Ba2Al7Ge (P-4m2, No. 115)
functional: HSE06
calculated band gap: 0.0 eV

TiAgSn (P63/mmc)
functional: BLYP
calculated band gap: 0.0 eV

Sc3Ir3Rh3AlGa2 (Imm2, No. 44)
functional: r2SCAN+SOC
calculated band gap: 0.0 eV

La2O3 (Pbcn, No. 60)
functional: DD-r2SCANH
calculated band gap: 6.3 eV
experimental value: La2O3 (P-3m1): band gap = 5.5 eV (optical edge)

AgAuS (P21/m, No. 11), (100)-plane biaxial strain: +2%, cell clamped out of plane
functional: r2SCANh
calculated band gap: 1.0 eV

BaSr3Cl8 (Pm-3m, No. 221)
functional: HSE06
calculated band gap: 6.4 eV

Mg8Sr3Er (P-4m2, No. 115)
functional: r2SCAN+SOC
calculated band gap: 0.0 eV

FeAl (Imma)
functional: HSE06
remark: doubtful: it relaxed to a cell whose proportions differ from the given one's by over 8%
calculated band gap: 0.0 eV
experimental value: FeAl (Pm-3m): band gap = 0 eV (metallic, no gap)

BeMg3SeTeS2 (Cm), +0.8% uniaxial strain along [010]
functional: HSE06
calculated band gap: 3.5 eV

InGa2Al3Sb6 (P3m1, No. 156)
functional: HSE06
calculated band gap: 0.6 eV

BaYSe2F (P4/mmm, No. 123), ε_biax = -1% in the (001) plane
functional: r2SCAN
calculated band gap: 1.9 eV

Li2TeI6 (P-31m, No. 162)
functional: DD-RSH-CAM
calculated band gap: 3.0 eV

La3YSc4Sb4 (I4mm, No. 107)
functional: HSE06
calculated band gap: 0.0 eV

InGaP2 (Cm)
functional: HISS
calculated band gap: 2.1 eV
experimental value: Ga0.5In0.5P (alloy, F-43m): band gap = 1.98 eV

Cu2CdGeSeSTe2 (Cm, No. 8)
functional: HSE06
calculated band gap: 0.7 eV

Sc2TiN (Immm), on the lattice of Sc2ZrN
functional: PBEsol+DMFT
calculated band gap: 0.0 eV

BaSr2La (P4/mmm, No. 123)
functional: PBEsol
calculated band gap: 0.0 eV

SrTiO3 (P21/m, No. 11)
functional: PBEsol
calculated band gap: 4.0 eV
experimental value: SrTiO3 (Pm-3m): band gap = 3.2 eV (bulk)

Sr3BrCl5 (Amm2)
functional: DD-RSH-CAM
calculated band gap: 7.9 eV

wurtz-stannite ZnCu2SiS4
functional: B3LYP
calculated band gap: 3.0 eV
experimental value: band gap = 3.25 eV (orthorhombic, wurtzite-derived)

Ti2NbCoIr2Al6 (Amm2, No. 38)
functional: HISS
calculated band gap: 0.0 eV

alpha-HgS, +1.5% axial strain along [0001] at fixed cross-section
functional: GW (G0W0@HSE06)
calculated band gap: 2.7 eV
experimental value: unstrained HgS (P3121): band gap = 2.0 eV (red form)

Ba2ScAlO5 (Imma, No. 74)
functional: SCAN0
calculated band gap: 5.7 eV

Mg5ZnSe (P4/mmm)
functional: HSE06
calculated band gap: 0.0 eV